Within GFN1-xTB (tight binding), orthorhombic BN (boron nitride) (Fmm2) (+1.5% biaxial strain in the (010) plane) is found to have a V/N of 9.5 Å^3/atom. When unstrained BN (F-43m) is measured, the volume is 5.91 Å³/atom (diffraction). monoclinic ordered Mg₀.₅Zn₀.₅O (Cm) was studied in WC (remark: doubtful: it includes the strain energy of another functional's geometry), where its energy relative to the ordered C2/m structure equals -0.939 meV atom⁻¹. Within MACE-MPA-0 (machine-learned potential), cubic MnCr₂O₄ (manganese chromite) (F4̄3m) is found to have a V/N of 11.4 Å^3/atom. In the lab, MnCr2O4 (Fd-3m) shows a volume of 10.72 Å³/atom (diffraction). Within PBEsol, cubic cadmium telluride (F4̄3m) is found to have a CBM effective mass of 0.06 m_e. In experiments on CdTe (F-43m), the electron mass is 0.096 m_e (cubic). Within PBE, Ni8As6BiSb (Fmm2) (+3% uniaxial strain along [001]) is found to have a distance from Sb to its farthest first-shell neighbor of 2.586 Å and an average Poisson strain of -1.045 %. hcp Sc (P63/mmc) was studied in WC (remark: without LO-TO splitting), where its highest optical phonon frequency at Γ equals 232 1/cm. Measurements on it find a highest zone-centre phonon of 230.5 cm⁻¹ (inelastic neutron scattering). hexagonal AuPd₂ (P6₃/mmc) (at 6 GPa) was studied in WC, where its N(E) within ~0.2 eV of E_F equals 1.296 states/eV per atom. cubic Ca₃O₄Zn (Pm3̄m) was studied in LDA (remark: without LO-TO splitting), where its highest optical phonon frequency at Γ equals 434 1/cm. Within LDA, SnCdO2 (P4/nmm) is found to have an E_form of -1.22 eV per atom. tetragonal SiF₄ (silicon tetrafluoride) (I4/mmm) (at 2 GPa) was studied in RPBE+D3, where its CBM effective mass equals 0.63 m_e. rhombohedral AsBGaSb (R3m) was studied in PBE+D3, where its CBM effective mass equals 0.31 m_e. orthorhombic As₃GaIn₃P (Pmm2) (-2% biaxial strain in the (001) plane) was studied in PBEsol, where its distance from In to its farthest first-shell neighbor equals 2.622 Å and its perpendicular strain ε_⊥ along the (001) normal equals 2.097 %.